1. orthorhombic Ba$_2$SrTi$_3$O$_9$ [#38]: MACE-MPA-0 (machine-learned potential) (remark: without LO-TO splitting) top zone-centre optical mode 782 cm-1
2. orthorhombic TiGeO$_4$ [#65], with the lattice vectors of SnGeO$_4$: PBE (remark: without LO-TO splitting) top zone-centre optical mode 680 cm-1
3. Ca2BiNbO6 [P4/mmm]: MACE-MPA-0 (machine-learned potential) (remark: without LO-TO splitting) top zone-centre optical mode 687 cm-1
4. alpha-elemental tin [#227]: LAK (remark: without LO-TO splitting) top zone-centre optical mode 166 cm-1; vs experiment: Sn (diamond cubic (alpha-Sn), Fd-3m): highest zone-centre phonon 198 cm⁻¹ (film, 300 K, Raman spectroscopy)
5. RbOH [Cmcm], +2% biaxial strain in the (001) plane: PET-OMat-S+D3(BJ) (machine-learned potential) (remark: without LO-TO splitting) top zone-centre optical mode 3715 cm-1
6. rhombohedral Ge$_3$Sn$_3$N$_8$ [#146]: PET-OMat-S (machine-learned potential) (remark: without LO-TO splitting) top zone-centre optical mode 780 cm-1
7. YPtCu4 [F-43m]: PBEsol (remark: without LO-TO splitting) top zone-centre optical mode 325 cm-1
8. trigonal Al$_2$Cu [#164], uniaxial strain ε = +0.5% along [1$\bar{1}$00]: PET-MAD-S 1.6 (machine-learned potential) (remark: without LO-TO splitting) top zone-centre optical mode 350 cm-1